Calculated properties

PBEsol run on HfTe (P-6m2), (11-20) facet, 9.2 Å film finished: work function φ = 3.65 eV
HSE06 run on Cu2C3S3 (P-1), substitutional Be impurity at the Cu site (BeCu) (site 2 of 3), 1 in 8 finished: substitution energy E_sub = -0.57 eV
r2SCAN run on Ti2Al3 (P4/m), Ga substituting for Al (next to 6 Al and 6 Ti), 1 in 24 finished: density of states N(E) averaged over approximately EF ± 0.4 eV = 0.558 states/eV per atom
r2SCAN run on Fe2Pd8Al (C2/m), (100) facet, 13.2 Å film finished: mean distance to the closest neighbouring atom = 2.563 Å, extent of the slab's atomic coordinates along the surface normal = 11.83 Å, smallest interatomic separation = 2.459 Å
r2SCAN-L run on Y5Ir4In (P4/mmm), neutral missing Y atom (VY) (4-fold site), 40-atom cell, from the pure elements (remark: doubtful: it includes the strain energy of another functional's geometry) finished: E_form = 2.93 eV
PBEsol run on BaSrCd2Cr4O16 (P-4m2) finished: ΔEf = -1.96 eV/atom
HSE06 run on Ca2MnI6, Co substituting for Mn in a sheet, 1 in 4 finished: valence band maximum below the vacuum level = 7.09 eV
r2SCAN run on Ir3Zn7 (C2/m), (100) facet, 20.0 Å film finished: mean distance to the closest neighbouring atom = 2.570 Å, extent of the slab's atomic coordinates along the surface normal = 18.87 Å, smallest interatomic separation = 2.441 Å
r2SCAN run on L21 HfPd2Al, (110) facet, 9.0 Å film finished: work function φ = 4.15 eV
rev-vdW-DF2 run on In3GaAs4 (P3m1), (11-20) facet, 10.5 Å film finished: valence band maximum below the vacuum level = 5.10 eV
HSE06+D3(BJ) run on Mo4S5Se3 (P3m1) finished: theoretical largest gap near EF = 0.372 eV, theoretical energy gap between occupied and unoccupied states = 0.372 eV
PBEsol run on Rb2Cd2OSe2 (C2/m), (010) facet, 8.5 Å film finished: valence band maximum below the vacuum level = 4.49 eV
PBEsol run on LaPdCuSn2 (P4/nmm), (100) facet, 4.5 Å film finished: work function φ = 4.15 eV
r2SCAN run on Sn5SSe4 (C2/m) finished: mean atomic volume = 26.7 A^3/atom
r2SCAN run on vacancy-ordered double perovskite Rb2SnCl6 (Fm-3m), substitutional Ba impurity at the Rb site (BaRb), 1 in 8 finished: theoretical largest gap near EF = 2.681 eV, theoretical energy gap between occupied and unoccupied states = 0.000 eV; vs measured: undoped Rb2SnCl6 (Fm-3m): optical gap = 4.42 eV (powder, diffuse reflectance)
HSE06 run on MgZn7S7Te (P1), neutral missing S atom (VS) (site 3 of 7), 32-atom cell, from the pure elements (remark: doubtful: it includes the strain energy of another functional's geometry) finished: E_form = 3.68 eV
rMS-RPBEl run on Ir5Co (P-62m), (10-10) facet, 16.1 Å film (remark: not the ground state) finished: density of states N(E) averaged over approximately EF ± 0.2 eV = 1.182 states/eV per atom, spin polarization near the Fermi level = 1.92 %, largest atomic spin magnetic moment = 1.756 μB
HSE06 run on GaAl3As4 (Cm), neutral Al-on-As antisite defect (AlAs) (site 1 of 8), 32-atom cell, from the pure elements (remark: doubtful: it includes the strain energy of another functional's geometry) finished: E_form = 4.07 eV
PET-OMat-S (machine-learned potential) run on Zr6TiVN2 (Cm) finished: mean atomic volume = 18.0 A^3/atom
HISS+SOC run on VIr2Al8 (Immm) finished: theoretical VBM–CBM gap = 0.00 eV
PBEsol+DMFT run on MnPt3 (P6_3/mmc) finished: theoretical VBM–CBM gap = 0.00 eV
r2SCAN run on layered perovskite Sr2VO4 finished: mean atomic volume = 13.1 A^3/atom; vs measured: volume = 13.22 Å³/atom (diffraction)
PBEsol run on LaScNi2Si2 (P-3m1), (11-20) facet, 6.2 Å film finished: γ_surf = 1.78 J/m²
PBEsol run on CrAl12 (Im-3) finished: theoretical VBM–CBM gap = 0.00 eV